DFT results

## SrCa6Ge (P4/mmm)
DFT-PBEsol results
V/N: 35.1 Å3/atom

## bismuth chromite (P4mm)
DFT-PBEsol results
remark: not the ground state
V/N: 11.8 Å3/atom
observed: BiCrO3 (C2/c): volume = 11.77 Å³/atom (80 K, diffraction)

## mercury platinum oxide HgPtO2 (R-3m)
DFT-PBEsol results
remark: doubtful: it relaxed to a cell whose proportions differ from the given one's by over 8%
V/N: 14.1 Å3/atom

## Ru-Pt compound RuPt (P-6m2), (11-20) biaxial strain, ε = -1.5%
DFT-PBEsol results
V/N: 14.0 Å3/atom